First-principles data

Q: What does DFT (r2SCAN) give for monoclinic InSe (#12) (remark: doubtful: it includes the strain energy of another functional's geometry)?
A: The heat of formation is -0.6 eV/atom.
In the lab, InSe (R3m) shows a formation enthalpy of -118 kJ/mol, or -0.6114 eV/atom (powder, 298 K, standard enthalpy from Barin's thermochemical tables).

Q: What does DFT-PBEsol give for B₂NSb (#156)?
A: The heat of formation is 0.7 eV/atom.

Q: What does DFT (r2SCAN) give for Ta₂Mo₂SeTe₇ (#156) (remark: doubtful: it includes the strain energy of another functional's geometry)?
A: The heat of formation is -0.4 eV/atom.

Task: estimate the BLYP result for Hf3TiO8 (Amm2).
Answer: heat of formation -3.6 eV/atom